Calculated properties

EAM (force field) predicts that bcc Fe (uniaxially strained by -3.6% along [001]) has an atomic volume of 12 Å^3/atom. Experimentally, unstrained Fe (Im-3m) has a volume of 11.76 Å³/atom (298 K, diffraction).
r²SCAN predicts that tantalum niobium nitride (TaNbN$_{2}$) (Pmma, #51) (uniaxially strained by -1% along [010]) has a distance from tantalum to the furthest atom in its first coordination sphere of 2.209 angstrom and an average strain perpendicular to the loading direction of 0.257 %.
r²SCAN predicts that Cu$_{3}$TeS$_{3}$Cl (R3m, #160) has a calculated E$_{g}$^dir of 0.979 eV.
PBEsol predicts that SnGeN2 (Ima2) (+3.6% shear strain between [001] and [100]) has a conduction-band effective mass of 0.26 mₑ.
PBE predicts that nickel copper antimonide (Ni$_{2}$CuSb) (Fm$\bar{3}$m, #225) has an atomic volume of 13 Å^3/atom.
PET-OMAD-S (machine-learned potential) gives the Ti-W compound TiW$_{6}$ (Fmmm, #69) ((001)-plane biaxial strain: +1.2%) an E$_{strain}$ of 5.520 meV atom⁻¹ and a ⟨σ$_{∥}$⟩ (tension positive) of 4.618 GPa.
PBEsol predicts that In$_{2}$Ga$_{3}$P$_{2}$As$_{3}$ (Imm2, #44) (at 4 GPa) has a distance from gallium to the furthest atom in its first coordination sphere of 2.421 angstrom and a relative volume change of -5.072 %.
PBE+D3(BJ) gives indium gallium sulfide (InGaS$_{2}$) (P$\bar{6}$m2, #187) a conduction-band effective mass of 0.16 mₑ.
PBEsol gives tungsten rhenium sulfide (WReS$_{6}$) (P4/mmm, #123) a near-Fermi-level density of states (DOS, window half-width ≈ 0.2 eV) of 0.783 states/eV per atom.
HSE06@PBE predicts that SnMgSiGeN4 (Cm) has a calculated E$_{g}$^dir of 2.471 eV.
HSE06 gives a sheet of SnGeO4 a calculated band gap E$_{g}$ of 4.7 eV.
PBEsol predicts that trigonal NbW2ReSe8 (#156) has a near-Fermi-level density of states (DOS, window half-width ≈ 0.4 eV) of 0.389 states/eV per atom, a spin polarization near E$_{F}$ of 9.68 % and a highest spin magnetic moment among all atomic sites of 0.378 Bohr magnetons.